Computed values

Compound	Symmetry	System	Method	Result	lab value
Sc6MgZnO2	No. 225	-	SevenNet-l3i5 (machine-learned potential)	Voigt–Reuss–Hill shear modulus 36.99 GPa; aggregate Young's modulus Y (VRH) 99.30 GPa; frequency of the highest optical mode at Γ in the computed cell 485.0 cm^-1; mixing energy relative to Sc3ZnO and Sc3MgO in the Pm-3m structure 7.660 meV/atom; polycrystalline Poisson's ratio ν (Hill average) 0.342; v_L (polycrystal) 6.434 km/s	-
CsHPtF6	No. 5	neutral fluorine monovacancy (site 3 of 3), 36-atom host supercell	GAM	net μ_spin per cell 1 Bohr magnetons; max. atomic spin moment m_s 0.675 Bohr magnetons	-
Ti4NiCu	No. 123	-	LDA	electronic DOS in a window of about ±0.4 eV centered on the Fermi energy 0.800 states/eV per atom	-
Ca2CdI6	No. 12	nanosheet, 3L	LDA	electron affinity χ 4.33 eV	-
Au3Ag2In2	No. 2	-	r²SCAN	E_form -0.12 eV atom⁻¹	-
WO3 (tungstic oxide)	No. 113	zinc substitutional on tungsten, substitution level 1/8	SCAN+rVV10	net μ_spin per cell 4 Bohr magnetons; max. atomic spin moment m_s 1.073 Bohr magnetons	-
K5F4Cl	No. 166	calcium substitutional on potassium (site 2 of 3), substitution level 1/15	r²SCAN	unit cell dimension a 3.916 Å; c 48.37 Å; ⟨d_NN⟩ (dopant site, 6-fold coordination) 2.525 Å; relative variation of the volume per atom 2.613 %	-
ScVO4	P2/c	(010) surface, 5.2 Å film	HSE06	calculated minimum direct band gap 4.519 eV	bulk ScVO4 (I41/amd): optical gap = 3.49 eV (77 K, lowest band of the luminescence excitation spectrum)